1. Al2GeO5 (Pnnm): r2SCAN meta-GGA electron effective mass 0.42 m_e
2. BeZn2SeTe2 (P3m1): PET-OMAD-S (machine-learned potential) shear modulus (Hill average) 28.63 GPa, Young's modulus (Hill average) 73.26 GPa, elastic constant C11 97.19 GPa, elastic constant C12 34.53 GPa, elastic constant C13 30.23 GPa, elastic constant C33 113.9 GPa
3. In2GaP2As (P-3m1): PET-OMat-S (machine-learned potential) elastic constant C11 65.16 GPa, elastic constant C12 100.4 GPa, elastic constant C13 51.58 GPa, elastic constant C33 99.79 GPa, elastic constant C44 36.70 GPa
4. CaSc4Se5 (C2/m), neutral Se vacancy (V_Se) (next to 6 Sc), periodic cell with 30 atoms: r2SCAN meta-GGA density of states within about 0.4 eV of the Fermi level 0.533 states/eV per atom
5. RbNaHg2Br6 (R-3), (11-20) surface, 10.7 Å film: HSE06 hybrid DFT (remark: doubtful: the cells may differ in a second way, such as a distortion that only some of them made, so their differences needn't come from the stated change) theoretical smallest direct gap 3.835 eV
6. LiFeAl2O6 (C2/m): DFT (PBEsol) (remark: not the ground state) volume 10.1 Å³/atom
7. Mg2Pd3Sb (10-10) (P-3m1), 3.9 Å thick film: r2SCAN meta-GGA surface energy 1.10 J/m2
8. NbBSe (R-3m), atomically thin sheet, 2-layer stack: vdW-DF-C09 density of states within about 0.2 eV of the Fermi level 0.242 states/eV per atom
9. LiIrSn4 (Fmmm), substitutional Ag impurity at the Li site (Ag_Li), 1 out of 4: r2SCAN+SOC density of states within about 0.4 eV of the Fermi level 0.220 states/eV per atom
10. Ti2MoGe2Si4, (001) film, about 13 Å thick (on the ordered crystal's own axes), with Ni for the outermost Si: DFT (PBEsol) work function 4.39 eV
11. CaRuP, (100) slab, thickness: approx. 12 Å, indexing: ordered cell, substitution: Mg for outermost Ca: HSE12 work function 4.05 eV
12. FrLiMgTe2 (100) (I-4m2), 13.9 Å thick film: DFT (PBEsol) surface energy 0.44 J/m2
13. Ta4Cr, (100) slab, ~7 Å thick ({210} of the parent cubic lattice): SCAN+rVV10 work function 4.05 eV
14. C11b Cr2Al (I4/mmm), substitutional Zr impurity at the Cr site (Zr_Cr), 1 out of 18: r2SCAN-L substitution energy 1.59 eV
15. Zr2AsN, (110) slab, parent-cubic {100} orientation, thickness of about 8 Å, with replacement of the outermost arsenic by phosphorus: DFT (PBEsol) theoretical band gap 0.00 eV
16. V2Ni3 (Cmcm): DFT-LDA magnetic moment 0.00 μB/atom
17. Ta5Pt (C2/m), (100) surface, 9.6 Å film: r2SCAN+SOC (remark: doubtful: the cells may differ in a second way, such as a distortion that only some of them made, so their differences needn't come from the stated change) density of states within about 0.2 eV of the Fermi level 1.069 states/eV per atom
18. PtTe5 (100) (P2/m), 15.3 Å thick film: rVV10 (remark: doubtful) density of states within about 0.2 eV of the Fermi level 0.522 states/eV per atom
19. MgCd2Te3 (Cc), (010) surface, 13.7 Å film: PET-MAD-S 1.6 (machine-learned potential) surface energy 0.34 J/m2
20. HfSHBr (R3m), atomically thin sheet, 1 monolayer: MS1 (remark: doubtful: it includes the strain energy of another functional's geometry) formation energy -1.24 eV/atom
21. ZrS3 (P21/m), substitutional Ga impurity at the Zr site (Ga_Zr), 1 out of 8: HSE06 hybrid DFT (remark: doubtful) theoretical widest gap near the Fermi level 0.834 eV [experiment: undoped ZrS3 (monoclinic, P21/m): optical gap = 2.17 eV (single crystal, optical transmission)]
22. In3AsS3 (010) (Cm), 6.1 Å thick film: HSE06 hybrid DFT theoretical band gap 1.91 eV
23. Rb2AgNbS4 (Fddd): r2SCAN meta-GGA lattice constant a 5.939 Å, lattice constant b 13.71 Å, lattice constant c 23.70 Å, density 3.441 g/cm³, mean distance to the nearest neighbour 2.619 Å, shortest distance between two atoms 2.295 Å [experiment: a = 5.931, b = 13.57, c = 23.54 Å (diffraction, on the paper's own axes)]
24. PtPd5GeSi2 (010) (Amm2), 16.7 Å thick film: DFT-LDA (remark: doubtful: it includes the strain energy of another functional's geometry) surface energy 1.95 J/m2